Simulation summary

At the QSGW level, hexagonal AsF5 in P63/mmc shows a calculated bandgap of 12.79 eV.

According to HSE06, LiAlTe2 in I-42d has a calculated bandgap of 3.08 eV.

In experiments on MgGeP2 (sphalerite, F-43m), the band gap is 2.0 eV. According to an optimally tuned hybrid with spin-orbit coupling, chalcopyrite MgGeP2 has a calculated bandgap of 2.24 eV.

Experimentally, Mg2PN3 (Cmc21) has a band gap of 5.0 eV (powder, diffuse reflectance). At the HSE06 level, orthorhombic Mg2PN3 in Cmc21 shows a calculated bandgap of 5.11 eV.